CuEuSF (No. 129) by SevenNet-l3i5 (machine-learned potential) -> lowest zone-center optical phonon frequency (negative if imaginary) 67.26 cm-1
LiNbOsGe (F-43m) by MACE-MPA-0+D3(BJ) (machine-learned potential) -> isotropic shear modulus μ (Hill approximation) 75.14 GPa, isotropic Young's modulus in the Voigt–Reuss–Hill (VRH) scheme 204.4 GPa, elastic modulus C11 289.3 GPa, elastic modulus C12 221.4 GPa, elastic modulus C44 126.9 GPa, ν (Hill average) 0.360
Cu4ZnLa (No. 216) by HSE06 -> volume per atom 16.2 Å³/atom
Cs2NaInI4 (P2/m), +3% biaxial strain in the (001) plane by PBEsol -> elastic strain energy 3.207 meV atom⁻¹, mean in-plane stress (negative in compression) 0.371 GPa
Ta2La4Na2S11O (No. 1), P = 3 GPa by PBEsol -> lowest zone-center optical phonon frequency (negative if imaginary) 44.63 cm-1, average ε_∞ 8.793, n_∞ (orientational average) 2.965
PdKCsCl4 (No. 47), -1.5% equibiaxial strain in (001) by PET-MAD-S 1.6 (machine-learned potential) -> elastic strain energy 1.377 meV atom⁻¹, mean in-plane stress (negative in compression) -0.462 GPa
AgCu (No. 191) by HSE06 -> lowest zone-center optical phonon frequency (negative if imaginary) -61.53 cm-1
W2VB2 (No. 127) by r²SCAN -> ΔH_f -0.56 eV per atom
SrBa2O3 (No. 63) by r2SCAN+D3(BJ)+SOC -> volume per atom 19.1 Å³/atom
CdAg2SiSe3Te (No. 8), +3% equibiaxial strain in (100) by HSE06 -> volume per atom 28.3 Å³/atom
Y3TaO7 (C2221) by LDA -> volume per atom 12.8 Å³/atom [experimental value: volume = 13.17 Å³/atom (diffraction)]
MgZn4S5 (R3m) by PET-OMAD-S (machine-learned potential) -> volume per atom 19.8 Å³/atom